First-principles data

Formula	Symmetry	Case	Method	Remark	E_f [eV atom⁻¹]	experimental value
ReFe6Ge6 (rhenium iron germanide)	P6/mmm	-	r²SCAN	-	0.07	-
WFe3 intermetallic	P4/mmm	-	PBEsol	-	0.04	-
Cu2SnS2Te	Imm2	-	PBEsol	-	-0.25	-
K5AuBi2 intermetallic	R-3m	-	MACE-MPA-0 (machine-learned potential)	-	-0.42	-
HfV2SnS8 (hafnium vanadium tin sulfide)	P2/m	spins ferromagnetic	HSE06+D3(BJ)	-	-1.12	-
Cs2SeCl2Br4	I4/mmm	-	PBEsol	-	-1.19	-
Ca2Cu intermetallic	Pnma	-	PBEsol	-	-0.03	-
ZrRuCoAl intermetallic	F-43m	-	TM	-	-0.61	-
Ge2Sn4Se5Te	P3m1	-	PET-OMAD-S (machine-learned potential)	-	-0.34	-
tetragonal BaTiO3	P4mm	-	HSE06	-	-3.28	formation enthalpy -3.4405 eV/atom (298 K)
Pd9AuSn2	P4/mmm	-	HSE06	-	-0.48	-
ScPd2Sb (scandium palladium antimonide)	Immm	-	r²SCAN+SOC	-	-0.87	-
Ag3AsO4	P-43n	-	SevenNet-0 (machine-learned potential)	-	-0.66	formation enthalpy -634 kJ/mol (at 298 K)
MgHF	P4/nmm	-	RPA@r²SCAN	-	-1.90	-
LaPd6Bi intermetallic	P4/mmm	-	r²SCAN	-	-0.51	-
CoRuZrSi2	F222	-	PET-OMat-S (machine-learned potential)	-	-0.77	-
In4PbGe3Te4	Pm	-	r²SCAN	doubtful: it includes the strain energy of another functional's geometry	-0.26	-
Pt2NiAl3 intermetallic	R3m	-	optB86b-vdW	doubtful: it includes the strain energy of another functional's geometry	-0.65	-
LuInOSe2	P4/nmm	-	r²SCAN	-	-1.95	-
AsInS2	R3m	-	LAK	-	-0.19	-
Sc4AsTe2Se	I4/mmm	-	r²SCAN	-	-1.47	-
V5MoRu4 intermetallic	P4/mmm	-	r²SCAN	-	-0.29	-
Ge2BiIn3Te8	Pm	-	rev-vdW-DF2	-	-0.20	-
Ga5N2P2As	C222_1	-	PET-OMat-S+D3(BJ) (machine-learned potential)	-	-0.28	-
CaAuZn3 intermetallic	I4mm	-	PBEsol	-	-0.36	-
Pd2AuGa	P42/mmc	-	r²SCAN	-	-0.42	-
TaTcIrIn intermetallic	P4_2/mmc	-	HSE06	doubtful: it includes the strain energy of another functional's geometry	-0.43	-
V3PtB4 (vanadium platinum boride)	Pmmm	-	RPA@r²SCAN	-	-0.69	-
Zr4IrRhCo2 intermetallic	Amm2	-	BEEF-vdW	doubtful: it includes the strain energy of another functional's geometry	-0.55	-
La2HfRh4Ge3 (lanthanum hafnium rhodium germanide)	P-4m2	-	r²SCAN+rVV10	doubtful: it includes the strain energy of another functional's geometry	-0.97	-
MnGe2O5	P-1	-	vdW-DF2	not the ground state; doubtful: it includes the strain energy of another functional's geometry	-1.62	-
Ag2MgSnS4 (silver magnesium tin sulfide)	Ama2	-	r²SCAN	-	-0.66	-